First-principles data

Formula; Space group; Case; Functional; Remark; Result; experimental value
ScNi2TaO6; R3; -; CHGNet 0.3.0 (machine-learned potential); -; "G_H 52.72 GPa; aggregate Young's modulus Y (VRH) 139.9 GPa; C11 211.0 GPa; C12 104.9 GPa; C13 99.82 GPa; C33 184.1 GPa"; -
BaSi4O9; C2; -; MACE-MPA-0 (machine-learned potential); without LO-TO splitting; highest phonon wavenumber at q = 0 (without LO–TO splitting) 989 cm^-1; -
SrCuSeF; P4/nmm; (001) in-plane biaxial strain of +1.5%; r²SCAN; -; "cell parameter a 4.115 angstrom; cell length c 8.699 angstrom; crystal density 5.617 g/cc; nearest-neighbor distance averaged over all atoms 2.505 angstrom; minimum first-shell distance around Cu 2.522 angstrom; maximum first-shell bond length around copper 2.522 angstrom"; unstrained SrCuSeF (P4/nmm): a = 4.063, c = 8.842 Å (diffraction)
Hf4CN2; P1; P1 configuration, 75% heteroatomic pairs; r²SCAN; -; heat of formation -1.41 eV atom⁻¹; -
Cu2MnSiSSe3; Cm; -; TPSS; -; magnetic moment 0.62 μB/atom; -
TiIrCo4; F-43m; +1.2% strain applied along the [001] axis; GGA-PBEsol; -; "crystal density 11.19 g/cc; nearest-neighbor distance averaged over all atoms 2.439 angstrom; minimum first-shell distance around Ti 2.710 angstrom; maximum first-shell bond length around titanium 2.841 angstrom; average strain perpendicular to the loading direction -0.384 %"; -
CsK2TlCl4; P2/m; (010) in-plane biaxial strain of +0.5%; DFT-LDA; -; average volume per atom 30.8 Å³ per atom; -
K2SrCd2Te4; C2/m; -; mBEEF; -; calculated direct gap E_g,dir 1.922 eV; -
ordered Ba0.25Sr0.75ZrO3; P-42m; -; GGA-PBEsol; doubtful; hole effective mass (harmonic mean over directions) 3.593 m_e; -
MgZnSc4Se8; F-43m; -; PET-OMat-S (machine-learned potential); -; average volume per atom 24.8 Å³ per atom; -
cubic perovskite NaTaO3; -; -; DFT-LDA; -; heat of formation -2.94 eV atom⁻¹; NaTaO3 (orthorhombic perovskite, Pnma): formation enthalpy -1378 kJ/mol (powder, 298 K, oxide melt solution calorimetry with thermochemical cycle)
CH3N3O2Se; P-1; at 6 GPa; rVV10; without LO-TO splitting; highest phonon wavenumber at q = 0 (without LO–TO splitting) 3143 cm^-1; -
TaWMo2C4; P3m1; -; r²SCAN; -; "cell parameter a 2.945 angstrom; cell length c 11.37 angstrom; crystal density 11.76 g/cc; nearest-neighbor distance averaged over all atoms 2.199 angstrom; minimum first-shell distance around C 2.178 angstrom; maximum first-shell bond length around carbon 2.268 angstrom"; -
Nb3Al2; P4/mbm; -; MS2; doubtful: it includes the strain energy of another functional's geometry; heat of formation -0.28 eV atom⁻¹; -
Hf2TlC; P6_3/mmc; -3% strain applied along the [0001] axis; HSE; -; density of electronic states g(E) within roughly 0.2 eV on either side of the Fermi level 0.174 states/eV per atom; -
monoclinic NiWO4; -; -; r²SCAN; -; "cell parameter a 4.586 angstrom; b lattice parameter 5.663 angstrom; cell length c 4.920 angstrom; crystal density 7.968 g/cc; nearest-neighbor distance averaged over all atoms 1.883 angstrom; β (conventional cell) 90.06 degrees"; a = 4.599, b = 5.664 Å (monoclinic wolframite, 300 K, powder XRD, on the paper's own axes)
CaPdO3; P6_3mc; with the lattice vectors of CaNiO3; DFT-LDA; -; calculated band gap 1.13 eV; -
Ca2RuPdZn; Imm2; -; r²SCAN; -; heat of formation -0.30 eV atom⁻¹; -
NiO; Pm-3m; -; PBEsol+U; not the ground state; "density of electronic states g(E) within roughly 0.2 eV on either side of the Fermi level 1.059 states/eV per atom; average Fermi velocity 2.112 10⁵ m/s; spin polarization near E_F -100 %; highest spin moment of any atom 1.596 μB"; NiO (Fm-3m): ordered moment 2 μB (for Ni, bulk)
ordered In0.5Al0.5P0.25As0.75; Cmmm; at 2 GPa; r²SCAN; -; average volume per atom 19.8 Å³ per atom; -
NaMoGa2F6; Fm-3m; -; mBJ; -; effective mass of electrons 0.64 m_e; -
La7YO12; Pm; (001) in-plane biaxial strain of -0.8%; HSE; -; average volume per atom 15.3 Å³ per atom; -
MnNiZn2; I4/mmm; at 3 GPa; HISS; doubtful: it relaxed to a cell whose proportions differ from the given one's by over 8%; "density of electronic states g(E) within roughly 0.2 eV on either side of the Fermi level 0.209 states/eV per atom; spin polarization near E_F 8.28 %; highest spin moment of any atom 4.372 μB"; -
InB3N4; Cm; -; HLE17; doubtful; hole effective mass (harmonic mean over directions) 0.648 m_e; -
PbHgSe2; P3m1; -; r²SCAN; -; calculated direct gap E_g,dir 0.825 eV; -
PbGe2Te3; P2_1/m; -; GGA-PBEsol; -; average volume per atom 28.5 Å³ per atom; -
Mg2Y3; P4/mmm; -; optPBE-vdW; -; density of electronic states g(E) within roughly 0.2 eV on either side of the Fermi level 1.340 states/eV per atom; -
TaN; P-62m; -; r²SCAN; -; heat of formation -1.37 eV atom⁻¹; TaN (hexagonal): formation enthalpy -252.5 kJ/mol
LaZnP; P6_3/mmc; -; GGA-PBEsol; -; heat of formation -0.93 eV atom⁻¹; -
epsilon-TiO; -; (0001) in-plane biaxial strain of -0.75%; HSE03; -; calculated band gap 0.00 eV; -
Lu3Rh2Pt; P4/mmm; -; PET-OMAD-S (machine-learned potential); -; lowest optical phonon frequency at Γ (imaginary shown as negative) 50.83 cm^-1; -
Ti5Mo4Ni; P4/mmm; -; r2SCAN+rVV10; -; heat of formation -0.11 eV atom⁻¹; -